First-principles data

Crystal	Space group	Case	Functional	Remark	Result	experimental value
hcp Rh	P63/mmc	+1% uniaxial strain along [0001]	GFN1-xTB (tight binding)	-	average volume per atom 14.4 Å³/atom	unstrained Rh (Fm-3m): volume 13.75 Å³/atom (diffraction)
CaTiNP	R3m	-	GGA-PBE	-	ρ 3.661 g/cm^3; mean NN distance 2.338 Å; lattice parameter along the a axis 3.337 Å; c 18.76 Å; mean Ti-site bond distance (CN = 3) 2.184 Å	-
Zn3P2	Pn-3m	-	r²SCAN	-	density of states within about 0.2 eV of the Fermi energy 0.085 states/eV per atom	-
Bi5AsSe3Te3	P3m1	(0001) plane strained biaxially by +3%, remaining dimensions unchanged	PBE+D3(BJ)	doubtful: the k-points may have missed a band edge, or a crossing of bands	calculated smallest direct gap 0.162 eV	-
SrAu5	P6/mmm	-	SCAN	-	average volume per atom 21.1 Å³/atom	volume 21.10 Å³/atom (diffraction)
ordered Ba0.5Ca0.5TiO3	P4/mmm	-	GGA-PBE	-	average volume per atom 12.4 Å³/atom	-
TiCr3Al2C2	P3m1	uniaxial ε_[11-20] = +2.4%, ε⊥ = 0	LDA	-	density of states within about 0.2 eV of the Fermi energy 0.620 states/eV per atom	-
AgBiO2	P4mm	-	PBE+D3(BJ)	-	average volume per atom 15.2 Å³/atom	-
Ge7Si3	R3m	-	PET-OMAD-S (machine-learned potential)	-	formation energy from the elements 0.01 eV atom⁻¹	-
TaW2MoP4	Cm	-	GGA-PBEsol	-	density of states within about 0.2 eV of the Fermi energy 0.432 states/eV per atom	-
Zr3P2S3	P-62m	-0.5% uniaxial strain parallel to [0001]	PET-OMAD-S (machine-learned potential)	-	E_strain 0.213 meV atom⁻¹; uniaxial normal stress (compression negative) -0.685 GPa	-
Cs2TaNbO6	Pmm2	-2.4% biaxial strain in the (001) plane	r²SCAN	-	longest Nb–X distance (X = first-shell neighbor) 1.959 Å; out-of-plane strain ε⊥ for the (001) orientation 3.291 %	-